Computed values

| Formula | Symmetry | Method | Atomic volume [Å^3/atom] | observed |
|---|---|---|---|---|
| MgRh2Al2 | No. 127 | r2SCAN | 14.7 | - |
| HfPd3Al2 | No. 164 | r2SCAN | 15.6 | - |
| Cs2RbCa2F7 | No. 139 | r2SCAN | 19.8 | - |
| Tl3La2BiS6 | No. 12 | r2SCAN+rVV10 | 28.1 | - |
| Na2CePuBr8 | No. 10 | r2SCAN+U | 34.7 | - |
| HfZrP2 | No. 164 | r2SCAN | 18.3 | - |
| ScZr2AlC | No. 123 | r2SCAN | 18.3 | - |
| FeUI6 | No. 12 | r2SCAN+U+rVV10 | 39.9 | - |
| Sr2In3Sn3 | No. 47 | r2SCAN | 28.3 | - |
| Y2SnC | No. 166 | r2SCAN | 22.5 | - |
| Ni2PtSi | No. 123 | r2SCAN | 11.8 | - |
| KMg4(PO4)3 | No. 58 | r2SCAN | 12.1 | - |
| C4H5O3F3 | No. 5 | r2SCAN+rVV10 | 9.5 | volume 10.18 Å³/atom (100 K, diffraction) |
| TlAg2HgF8 | No. 22 | r2SCAN | 14.1 | - |
| Lu4Zn5Ge6 | No. 36 | r2SCAN | 19.0 | volume 19.25 Å³/atom (diffraction) |
| CsCuRhF6 | No. 74 | r2SCAN | 15.7 | - |
| Hf3Rh2CuGaAl2 | No. 38 | r2SCAN | 16.5 | - |
| Li8CdTl3 | No. 8 | r2SCAN | 18.8 | - |
| K2Li3FeO4 | No. 14 | r2SCAN+U | 12.4 | - |
| Na3SrEu2Sb3 | No. 38 | r2SCAN+rVV10 | 30.5 | - |
| MgRhGa4 | No. 51 | r2SCAN | 16.9 | - |
| LiNpClF4 | No. 12 | r2SCAN | 17.1 | - |
| C12H10N4O3 | No. 2 | r2SCAN+rVV10 | 9.3 | - |
| NaGaTe2 | No. 140 | r2SCAN+rVV10 | 28.3 | - |
| Li3DySb2 | P-3m1 | r2SCAN | 21.2 | - |
| Ba2PdAu6Si | No. 166 | r2SCAN | 24.1 | - |
| CuCoF7 | Imma | r2SCAN+U | 12.8 | - |
| LaYTeSe | R3m | r2SCAN+rVV10 | 28.6 | - |
| MgMn5Cr(PO4)6 | P1 | r2SCAN+U | 11.8 | - |
| Ag2V2O7 | No. 12 | r2SCAN | 14.7 | - |
| Tl3MnSb2Te6 | No. 12 | r2SCAN+rVV10 | 31.4 | - |
| Na2CeBiS4 | No. 10 | r2SCAN | 24.4 | - |